Calculated properties

AlInN2 in R3m; PET-OMat-S+D3(BJ) (machine-learned potential); volume: 13.0 Å³/atom
C4NbTi3 in Pm-3m; PET-OMAD-S (machine-learned potential); volume: 10.2 Å³/atom
LiPd2Sn in Fm-3m; PBEsol; volume: 15.3 Å³/atom; vs expt.: volume = 15.36 Å³/atom (diffraction)
C2TaW in Imm2; r2SCAN; volume: 10.9 Å³/atom
SSn in P42/mmc; PET-MAD-S 1.6 (machine-learned potential); volume: 26.4 Å³/atom; vs expt.: SSn (Pnma): volume = 24.19 Å³/atom (diffraction)
C2WZr in P-6m2; PET-OMAD-S (machine-learned potential); volume: 11.2 Å³/atom
B2 GaRu in Pm-3m; r2SCAN; volume: 13.5 Å³/atom; vs expt.: volume = 13.64 Å³/atom (diffraction)
BrCl3Li4 in Pm-3m; LDA; volume: 16.3 Å³/atom
AlSb; PBEsol+D3; volume: 29.2 Å³/atom; vs expt.: volume = 28.86 Å³/atom (diffraction)
AlBaSi in P-6m2; PBE+D3(BJ); volume: 27.0 Å³/atom
cubic antiperovskite Ca3NSb; PBE+D3(BJ); volume: 22.4 Å³/atom; vs expt.: volume = 22.87 Å³/atom (diffraction)
kotulskite (PdTe) in P63/mmc; r2SCAN; volume: 21.7 Å³/atom; vs expt.: volume = 21.17 Å³/atom (diffraction)
Pt2Si in I4/mmm, at 8 GPa; PBEsol; volume: 14.8 Å³/atom; vs expt.: Pt2Si (I4/mmm) at ambient pressure: volume = 15.49 Å³/atom (diffraction)
cubic AsB; r2SCAN; volume: 13.7 Å³/atom; vs expt.: volume = 13.63 Å³/atom (diffraction)
As2CaZn2 in P-3m1, under an applied pressure of 2 GPa; r2SCAN; volume: 20.2 Å³/atom; vs expt.: As2CaZn2 (P-3m1) at ambient pressure: volume = 21.03 Å³/atom (diffraction)
rock-salt CsH; PBEsol; volume: 30.7 Å³/atom; vs expt.: volume = 32.40 Å³/atom (diffraction)